compound & space group & system & theory & remark & result & experiment \\
\hline
LuGa$_{2}$AlO$_{6}$ & Cm & (001) biaxial strain, ε = +3% & PET-OMAD-S (machine-learned potential) & - & mean atomic volume 12 Å³ per atom & - \\
Ru$_{3}$PtRh$_{2}$ & P3m1 & (0001) in-plane biaxial strain of -3%, no out-of-plane cell relaxation & LDA & doubtful & strain energy per atom 67.55 meV/atom & - \\
MgHfSi$_{2}$O$_{7}$ & C2 & uniaxial strain ∥ [010]: +3% & PBE & - & mean atomic volume 12 Å³ per atom & - \\
Sr₂SeSO₂ & Cc & - & r2SCAN & - & conduction-band effective mass 0.70 mₑ & - \\
spinel Y$_{2}$CdS$_{4}$ & Fd-3m & (001) biaxial strain, ε = -3% & PBEsol & - & computed minimum vertical band gap 0.908 eV & - \\
RuCoAl & Cmcm & (001) biaxial strain, ε = +3% & PBEsol & - & lattice parameter a 4.303 Å; lattice constant b 8.724 Å; c lattice constant 4.160 Å; theoretical density 7.954 g/cm3; average distance from each atom to its closest neighbor 2.434 Å; shortest Ru nearest-neighbour distance 2.457 Å & - \\
AgAuTe & Fddd & - & PBE+D3(BJ) & - & density of states within about 0.4 eV of the Fermi energy 0.093 states/eV per atom & - \\
InSbCl$_{3}$I$_{3}$ & P3 & with the lattice vectors of BiSbCl$_{3}$I$_{3}$ & PBE+D3(BJ) & - & low-frequency dielectric constant 16 & - \\
orthorhombic calcium chloride & Pnnm & (100) biaxial strain, ε = +2% & MACE-MPA-0 (machine-learned potential) & doubtful & strain energy per atom 2.832 meV/atom; average in-plane stress (tensile positive) 0.743 GPa & - \\
ordered ReS₁.₂₅Se₀.₇₅ & P3m1 & - & r2SCAN & - & density of states within about 0.4 eV of the Fermi energy 0.734 states/eV per atom & - \\
Be$_{3}$MnAu$_{3}$Cd & R3 & - & PBEsol & - & density of states within about 0.4 eV of the Fermi energy 0.349 states/eV per atom; largest on-site spin moment 3.651 Bohr magnetons & - \\
AgCuAl$_{2}$ & P-3m1 & - & EAM (force field) & - & stiffness matrix element C11 82.40 GPa; stiffness matrix element C12 97.26 GPa; stiffness matrix element C13 82.99 GPa; stiffness matrix element C33 114.8 GPa; stiffness matrix element C44 35.52 GPa & - \\
Pb$_{2}$SiGeN$_{4}$ & P3m1 & (0001) biaxial strain, ε = +2% & HSE06@PBE & - & computed minimum vertical band gap 2.343 eV & - \\
ScYN2 & P4/mmm & - & LAK & doubtful: it includes the strain energy of another functional's geometry & formation energy -1.9 eV per atom & - \\
Fe$_{4}$Co$_{3}$Ni & Cmmm & uniaxial strain ∥ [010]: +1.5% & PBE & - & lattice parameter a 5.638 Å; lattice constant b 11.44 Å; c lattice constant 2.857 Å; theoretical density 8.273 g/cm3; average distance from each atom to its closest neighbor 2.460 Å; shortest Ni nearest-neighbour distance 2.477 Å & - \\
Hf$_{2}$Ge & I4/mcm & (100) in-plane biaxial strain of +3%, no out-of-plane cell relaxation & PBE & - & density of states within about 0.2 eV of the Fermi energy 0.430 states/eV per atom; strain energy per atom 32.71 meV/atom; average in-plane stress (tensile positive) 8.244 GPa & - \\
SbSeS & C2/m & under an applied pressure of 1.5 GPa & revPBE+D3(BJ) & - & mean atomic volume 23 Å³ per atom & - \\
ordered Hg$_{0.125}$Zn$_{0.875}$Te & Pm & (010) in-plane biaxial strain of +3%, no out-of-plane cell relaxation & r2SCAN & - & hole effective mass m$_{h}$* harmonically averaged over directions 0.215 mₑ; strain energy per atom 17.28 meV/atom; average in-plane stress (tensile positive) 3.010 GPa & - \\
C15 ZrFe$_{2}$ & Fd-3m & - & PBE & - & computed band gap 0.0 eV & - \\
rocksalt lithium bromide & - & - & PBEsol & - & VRH Poisson's ratio 0.229; polycrystalline P-wave velocity 3.866 km s⁻¹; transverse elastic wave velocity in the polycrystal 2.291 km s⁻¹; θ$_{D}$ from elastic constants 279.3 K & Poisson's ratio 0.259 (rock salt, 300 K, Hill average of single-crystal elastic constants, ultrasonic pulse), longitudinal speed of sound 3.621 km/s (isotropic speed), transverse speed of sound 2.059 km/s (rock salt, 300 K, Hill average of single-crystal elastic constants, ultrasonic pulse), Debye temperature 274 K (NaCl structure, from elastic constants, near 0 K) \\
δ′-niobium nitride & - & (0001) biaxial strain, ε = +1% & PBE & without LO-TO splitting & top zone-centre optical mode 634 cm⁻¹ & - \\
In$_{2}$AlPSb$_{2}$ & I-4m2 & - & PBEsol & - & min. optical phonon freq. at Γ (imag. as negative) 46.17 cm⁻¹ & - \\
NbWS$_{4}$ & - & free-standing 2D crystal & RPBE & - & E$_{vac}$ − E$_{F}$ 5.8 eV & - \\
TaW$_{2}$Mo & P2/m & uniaxial strain ∥ [010]: -2% & PBE & - & density of states within about 0.2 eV of the Fermi energy 0.383 states/eV per atom; average v$_{F}$ 7.479 10⁵ m/s; strain energy per atom 6.155 meV/atom; uniaxial stress σ (positive in tension) -6.164 GPa & - \\
MnFePd3Ni3 & P-4m2 & -1.6% biaxial strain in the (100) plane & PBEsol & - & computed band gap 0.0 eV & - \\
In$_{3}$SbS$_{2}$Se$_{4}$ & Cm & - & PBEsol+D3(BJ) & - & computed minimum vertical band gap 0.595 eV & - \\
HfZrO4 & Pc & - & HSE03 & - & computed band gap 5.4 eV & - \\
W$_{2}$MnFe & P4/mmm & - & PET-OMat-S (machine-learned potential) & - & Voigt–Reuss–Hill shear modulus 56.50 GPa; Hill-averaged Young's modulus 156.8 GPa; stiffness matrix element C11 274.1 GPa; stiffness matrix element C12 203.1 GPa; stiffness matrix element C13 222.9 GPa; stiffness matrix element C33 253.8 GPa & - \\
ordered AlP$_{0.375}$As$_{0.625}$ & Pm & - & GFN1-xTB (tight binding) & - & θ$_{D}$ from elastic constants 369.5 K & - \\
Heusler Ni$_{2}$MnSb & - & - & PBE & - & mean atomic volume 14 Å³ per atom & volume 13.50 Å³/atom (diffraction) \\
Ti$_{2}$CTe$_{2}$ & I4/mmm & - & rev-vdW-DF2 & - & theoretical density 5.404 g/cm3; average distance from each atom to its closest neighbor 2.380 Å; lattice parameter a 4.133 Å; c lattice constant 13.06 Å; ⟨d⟩ from the Ti site to its 2 NNs 2.067 Å & - \\
ordered Ga$_{1.5}$Al$_{0.5}$O$_{3}$ & Cm & (010) biaxial strain, ε = -2.25% & GFN1-xTB (tight binding) & - & strain energy per atom 8.769 meV/atom; average in-plane stress (tensile positive) -5.764 GPa & - \\